How well do first-principles methods describe alamosite (PbSiO3)?

Volume
- calculated, vdW-DF2: 16.08 Å³/atom
- calculated, AM05: 15.31 Å³/atom
- calculated, revPBE+D3: 14.97 Å³/atom
- calculated, DFT (PBEsol): 14.88 Å³/atom
- calculated, LAK: 15.29 Å³/atom
- calculated, PBE0: 15.28 Å³/atom
- calculated, DFT (PBE): 15.74 Å³/atom
- calculated, HSE06 hybrid DFT: 15.32 Å³/atom
- calculated, revPBE: 16.47 Å³/atom
- calculated, r2SCAN meta-GGA: 14.97 Å³/atom
- calculated, HSE06+D3: 14.52 Å³/atom
- calculated, vdW-DF3-opt2: 14.92 Å³/atom
- calculated, r2SCAN+D3: 14.67 Å³/atom
- calculated, BLYP: 16.47 Å³/atom
- expt.: 14.79 Å³/atom (diffraction)

Formation energy
- calculated, PET-OMATPES (a learned potential that was trained on r2SCAN), at its own relaxed structure and not DFT's: -2.355 eV/atom
- calculated, HSE06 hybrid DFT: -2.228 eV/atom
- calculated, r2SCAN+D3: -2.394 eV/atom
- calculated, PBE0: -2.243 eV/atom
- calculated, r2SCAN meta-GGA: -2.371 eV/atom
- calculated, BEEF-vdW, with its ensemble's spread: -2.198 eV/atom
- calculated, DFT (PBEsol): -2.211 eV/atom
- calculated, MS2: -2.165 eV/atom
- calculated, revPBE+D3: -2.127 eV/atom
- calculated, vdW-DF2: -2.367 eV/atom
- calculated, PET-MAD (a learned potential that was trained on r2SCAN), at its own relaxed structure and not DFT's: -2.376 eV/atom
- calculated, DFT (PBE): -2.159 eV/atom
- calculated, optB86b-vdW: -2.278 eV/atom
- calculated, DFT-LDA: -2.446 eV/atom
- expt.: -273.5 kcal/mol, or -2.372 eV/atom (formation enthalpy, alamosite)
- expt.: -273.83 kcal/mol, or -2.3749 eV/atom (formation enthalpy, alamosite)
- expt.: -1146 kJ/mol, or -2.375 eV/atom (formation enthalpy, monoclinic)
- expt.: -1144.9 kJ/mol, or -2.3732 eV/atom (formation enthalpy, alamosite, 298.15 K)

Bulk modulus
- calculated, r2SCAN+rVV10: 55 GPa
- expt.: 52 GPa (synchrotron X-ray diffraction in a diamond anvil cell with helium)

Density
- calculated, r2SCAN0: 6.35 g/cm³
- calculated, DFT (PBEsol): 6.321 g/cm³
- calculated, r2SCAN+rVV10: 6.45 g/cm³
- calculated, r2SCAN meta-GGA: 6.29 g/cm³
- calculated, HSE06 hybrid DFT: 6.14 g/cm³
- expt.: 6.49 g/cm³ (crystalline)